crystal, symmetry, system, functional, result
BiCdO2Cl, P21/m, -, HSE06, calculated least direct gap 4.29 eV
NaMgAlF6, Imma, -, r2SCAN, net moment 0.0 μB per atom
LaThN2, I41/amd, (101) face, r2SCAN, work function 2.2 eV
calcite CaCO3, R-3c, -, "a hybrid's calculation of manganese's light (HSE06 ΔSCF on r2SCAN+U's structure, scaled to measurement)", energy of Mn²⁺'s emission 2.05 eV